DFT results

According to r²SCAN, cubic Sc2RuPd (Fm-3m, No. 225) has a cell parameter a of 6.465 Å, a theoretical density of 7.309 g/cc and an average nearest-neighbor distance of 2.800 Å.

According to r²SCAN, MgZr2N (R3m) has a cell parameter a of 3.294 Å, a unit cell dimension c of 23.20 Å, a theoretical density of 5.045 g/cc and an average nearest-neighbor distance of 2.505 Å.

According to r²SCAN, orthorhombic TaNbCN (Pmn2_1, No. 31) has a cell parameter a of 3.023 Å, a lattice parameter b of 5.488 Å, a unit cell dimension c of 5.239 Å, a theoretical density of 11.46 g/cc and an average nearest-neighbor distance of 2.197 Å.

At the r2SCAN+rVV10 level, monoclinic Tl2Pb2S3 (C2/m, No. 12) shows a cell parameter a of 13.94 Å, a lattice parameter b of 4.144 Å, a unit cell dimension c of 6.765 Å, a theoretical density of 7.842 g/cc, an average nearest-neighbor distance of 2.779 Å and a conventional-cell β of 94.97 °.

According to r²SCAN, monoclinic ZrTi2O6 (Cm, No. 8) (at 7.5 GPa) has a cell parameter a of 9.711 Å, a lattice parameter b of 3.609 Å, a unit cell dimension c of 6.544 Å, a theoretical density of 4.697 g/cc, an average nearest-neighbor distance of 1.869 Å and a smallest first-neighbour distance of zirconium of 2.037 Å. When ZrTi2O6 (srilankite, Pbcn) at ambient pressure is measured, the density is 4.77 g/cm³.

At the r²SCAN level, In6Bi3Pt (Cm) (remark: doubtful: the cells may differ in a second way, such as a distortion that only some of them made, so their differences needn't come from the stated change) shows a cell parameter a of 17.64 Å, a lattice parameter b of 4.328 Å, a unit cell dimension c of 8.017 Å and a conventional-cell β of 109.8 °.

At the HSE06+D3 level, trigonal TiZr3SSe7 (P3m1, No. 156) (-0.5% biaxial strain in the (0001) plane) shows a cell parameter a of 3.688 Å, a unit cell dimension c of 24.95 Å, a theoretical density of 5.122 g/cc, an average nearest-neighbor distance of 2.624 Å, a smallest first-neighbour distance of selenium of 2.574 Å and a maximum first-shell Se–neighbour separation r_max of 2.679 Å.

According to r²SCAN, CsRbLiInH6 (P3m1) (-1.6% biaxial strain in the (0001) plane) has a cell parameter a of 6.107 Å, a unit cell dimension c of 5.138 Å, a theoretical density of 3.464 g/cc, an average nearest-neighbor distance of 2.185 Å, a smallest first-neighbour distance of lithium of 2.044 Å and a maximum first-shell Li–neighbour separation r_max of 2.050 Å.

At the HSE06 level, Cu2CdSiSe4 (Pmn21) shows a cell parameter a of 8.044 Å, a lattice parameter b of 6.865 Å, a unit cell dimension c of 6.597 Å, a theoretical density of 5.319 g/cc, an average nearest-neighbor distance of 2.370 Å and a smallest first-neighbour distance of silicon of 2.289 Å.

According to HSE06, rhombohedral B4PAsSb2 (R3m, No. 160) (+0.5% uniaxial strain along [11-20]) has a cell parameter a of 3.501 Å, a unit cell dimension c of 34.36 Å, a theoretical density of 5.347 g/cc, an average nearest-neighbor distance of 2.072 Å, a smallest first-neighbour distance of antimony of 2.183 Å and a maximum first-shell Sb–neighbour separation r_max of 2.278 Å.

At the r²SCAN level, In2Ga2AlAs5 (I-4m2) shows a cell parameter a of 4.127 Å, a unit cell dimension c of 29.30 Å, a theoretical density of 5.130 g/cc and an average nearest-neighbor distance of 2.502 Å.

According to r²SCAN, CaMn2As2 (P-3m1) (+2% biaxial strain in the (0001) plane) (remark: not the ground state) has a cell parameter a of 4.371 Å, a unit cell dimension c of 6.979 Å, a theoretical density of 4.312 g/cc, an average nearest-neighbor distance of 2.729 Å, a smallest first-neighbour distance of manganese of 2.640 Å and a maximum first-shell Mn–neighbour separation r_max of 2.659 Å. Experimentally, unstrained CaMn2As2 (trigonal CaAl2Si2-type, P-3m1) has a = 4.238, c = 7.033 Å (300 K, hexagonal setting, powder XRD Rietveld).

According to r²SCAN, orthorhombic TiFe2Co2Au (Imm2, No. 44) (-1% biaxial strain in the (001) plane) (remark: doubtful) has a cell parameter a of 4.764 Å, a lattice parameter b of 4.774 Å, a unit cell dimension c of 6.814 Å, a theoretical density of 10.17 g/cc, an average nearest-neighbor distance of 2.510 Å and a smallest first-neighbour distance of iron of 2.377 Å.

At the r2SCAN+rVV10 level, GeP (R3m) shows a cell parameter a of 3.618 Å, a unit cell dimension c of 23.19 Å, a theoretical density of 3.927 g/cc and an average nearest-neighbor distance of 2.338 Å. Experiment gives GeP (tetragonal high-pressure phase (distorted NaCl), quenched, I4mm) a density of 4.9 g/cm³ (X-ray density).

According to r²SCAN, B-V2O5 (C2/c, No. 15) (+1.5% biaxial strain in the (010) plane) has a cell parameter a of 12.03 Å, a lattice parameter b of 4.594 Å, a unit cell dimension c of 5.423 Å, a theoretical density of 4.152 g/cc, an average nearest-neighbor distance of 1.689 Å and a smallest first-neighbour distance of oxygen of 1.628 Å. Measurements on V2O5 (C2/c) find a = 11.972, b = 4.702, c = 5.325 Å (powder, X-ray diffraction, on the paper's own axes). Measurements on unstrained V2O5 (Pmmn) find a density of 3.357 g/cm³.

At the r2SCAN+D3(BJ) level, monoclinic MgBiSbF8 (Cm, No. 8) shows a cell parameter a of 9.527 Å, a lattice parameter b of 7.078 Å, a theoretical density of 5.457 g/cc, an average nearest-neighbor distance of 2.022 Å and a conventional-cell β of 109.1 °.